Computed values

| crystal | symmetry | case | expt. | theory | remark | cell volume per atom [Å³/atom] |
|---|---|---|---|---|---|---|
| Bi₄SeSTe₄ | Pm, monoclinic | - | - | rev-vdW-DF2 | - | 32 |
| Zn₂Ge₃O₈ | C2/m, monoclinic | - | Zn2Ge3O8 (P4332): volume 10.65 Å³/atom (diffraction) | HSE06 | - | 10 |
| Nb₂KRbO₆ | Amm2, orthorhombic | - | - | r2SCAN | - | 13 |
| C₁₆H₈F₆O₆S₂ | P1̄, triclinic | at 6 GPa | C16H8F6O6S2 (P-1) at ambient pressure: volume 11.34 Å³/atom (100 K, diffraction) | r²SCAN+D4 | doubtful: the cell isn't fully relaxed | 9 |